tetragonal LaRuSi (P4/nmm) by vdW-DF3-opt2 -> average DOS within approximately ±0.4 eV of the Fermi level 0.694 states/eV per atom
orthorhombic ordered GaP₀.₅As₀.₅ (Pmc2₁) by PBEsol -> frequency of the lowest Γ-point optical mode (negative values denote imaginary frequencies) 58.37 cm^-1
tetragonal Mo₂IrRh (I4/mmm) by r2SCAN+rVV10 -> enthalpy of formation -0.26 eV per atom
CuAl2-type Zr₂Ni by r2SCAN (remark: without LO-TO splitting) -> highest optical phonon frequency at Γ 208 cm^-1
tetragonal ordered AgI₀.₇₅Br₀.₂₅ (I-42m) by PBEsol -> theoretical smallest direct gap 1.111 eV
orthorhombic YGaAl₂N₄ (Pmm2), +3.6% uniaxial strain along [010] by PBEsol (remark: without LO-TO splitting) -> highest optical phonon frequency at Γ 705 cm^-1
orthorhombic SrHfO₃ (Cmcm), -1.5% biaxial strain in the (001) plane by HSE06 -> theoretical energy gap 4.65 eV; vs experiment: unstrained SrHfO3 (cubic perovskite, Pm-3m): band gap = 6.1 eV
tetragonal YCuAl₅ (P4/mmm) by PBEsol -> mean atomic volume 17.5 Å3/atom
rhombohedral RbSr₂TlI₆ (R3) by optB88-vdW -> enthalpy of formation -1.80 eV per atom
trigonal Se (P3121), +4.5% biaxial strain in the (0001) plane, other dimensions held by HSE06+D3(BJ) -> theoretical energy gap 1.82 eV; vs experiment: unstrained Se (hexagonal selenium, P3121): band gap = 1.8 eV (quoted experimental value)
rhombohedral Rh (R-3m) by LDA -> average DOS within approximately ±0.2 eV of the Fermi level 1.450 states/eV per atom, mean magnitude of the group velocity on the Fermi surface 4.172 10⁵ m/s
Ca2MgAsClI2 (Pm) by PBEsol -> electron effective mass 0.34 mₑ
rhombohedral In₃Al₂P₂Sb₃ (R3m) by PBEsol -> frequency of the lowest Γ-point optical mode (negative values denote imaginary frequencies) 25.67 cm^-1
wurtzite ZnO (P6₃mc), +3% shear strain between [1-100] and [11-20] by r2SCAN -> strain energy 1.346 meV per atom, σ_shear 1.219 GPa
monoclinic NbTiSiGe₃ (C2) by HSE12+SOC -> average DOS within approximately ±0.2 eV of the Fermi level 0.229 states/eV per atom
monoclinic InBiO₄ (P2/c), +3% biaxial strain in the (001) plane, other dimensions held by HSE06 -> strain energy 22.93 meV per atom, mean biaxial stress (tension positive) 8.811 GPa